| compound | symmetry | system | theory | remark | electron affinity χ [eV] | experimental value |
|---|---|---|---|---|---|---|
| CuPt-ordered AlAs₂Ga(112̄0) slab | R3m, #160 | 10.1 Å thick | HSE06@PBE | - | 4.14 | - |
| In2SeS | Cm | sheet, 2 layers | PBE+D3(BJ) | doubtful | 4.70 | - |
| BiSbSe3 | R3m | sheet, 1 layer | r2SCAN+D3(BJ) | doubtful | 4.83 | - |
| Al₄AsSb₃(010) slab | Cm, #8 | 10.7 Å thick | HSE03 | - | 4.33 | - |
| indium gallium aluminum arsenide In₂GaAl₂As₅ | R3m, #160 | (112̄0)-oriented surface, 8.3 Å thick | DFT-PBEsol | - | 4.08 | - |
| S₃SeSn₂ | Pmn2₁, #31 | freestanding sheet, N = 2 layers | DFT (LDA) | doubtful | 5.44 | - |
| Bi4SSe5 | C2/m | sheet, 2 layers | DFT (LDA) | - | 5.42 | - |
| chalcopyrite cadmium germanium phosphide(110) slab | - | 4.0 Å thick | DFT-PBE | - | 4.35 | CdGeP2 (chalcopyrite, I-42d): electron affinity 3.98 eV |
| InN | F-43m | (110) surface, 10.6 Å film | DFT-HSE06 | - | 4.75 | InN (P63mc): electron affinity 5.7 eV |
| TiS₂ (titanium disulfide) | - | freestanding sheet | DFT-HSE06 | - | 5.72 | - |
| ZrO₂ (zirconia) | - | (010) surface slab, thickness of about 10 Å, with substitution of the outermost O by Se | DFT-r2SCAN | - | 4.62 | - |
| alpha-tin selenide | Pnma, #62 | freestanding sheet, N = 2 layers | RPBE+SOC | - | 3.39 | SnSe (orthorhombic (GeS-type, Pnma)): electron affinity 4.03 eV ((100) face, photoemission plus optical absorption) |